Calculated properties

At the HSE06@PBE level, a (100)-oriented theta-Al2O3 surface in C2/m (5.7 Å thick layer) shows a computed energy gap of 6.11 eV. In the lab, bulk Al2O3 (θ, C2/m) shows a band gap of 7.4 eV. At the r2SCAN level, alpha-Fe shows an electronic DOS in a window of about ±0.2 eV centered on the Fermi energy of 0.717 states/eV per atom, an average band velocity magnitude at EF of 4.405 10⁵ m/s, a spin polarization around the Fermi energy of -55.79 % and a largest local magnetic moment (spin contribution) of 2.597 μ_B. Measurements on it find an ordered moment of 2.2 μB (bcc, for Fe, 0 K, neutron diffraction). According to r2SCAN+rVV10, a neutral Se-on-Te antisite defect (SeTe) (3-fold site) in monoclinic ZrMoSe2Te2 in Pm (24 atoms/cell) has an average nearest-neighbor outward relaxation at the defect site of -0.005 Å and a displacement d_max of the most displaced host atom of 0.215 Å. At the PBE level, the (010) surface of ZrSiN2O in Cc (8.6 Å film) shows a mean NN distance of 1.723 Å, a geometric slab thickness excluding atomic radii of 7.610 Å and a shortest interatomic contact of 1.617 Å. At the LAK level, a neutral vacant Sc site (VSc) in rhombohedral ScBiAl2O6 in R3 (40-atom supercell, referenced to the pure elements) (remark: doubtful: it includes the strain energy of another functional's geometry) shows a defect formation enthalpy ΔHf of 11.19 eV. At the PBE+D3 level, the (110) facet of orthorhombic tridymite (SiO2) in C2221 (4.4 Å thick layer) shows an IP of 8.35 eV. In experiments on SiO2 (amorphous), the ionisation energy is 9.4 eV. According to revPBE+D3(BJ), rock-salt LiBr has a mean atomic volume of 19.1 Å^3/atom. In experiments on it, the volume is 20.81 Å³/atom (diffraction). According to r2SCAN, AgPtAu in C2/c has a crystal density of 16.69 g/cm^3, a mean NN distance of 2.814 Å, an a of 4.987 Å, a b lattice parameter of 8.628 Å, a lattice constant c of 4.941 Å and a lattice angle β of the conventional cell of 110.6 deg.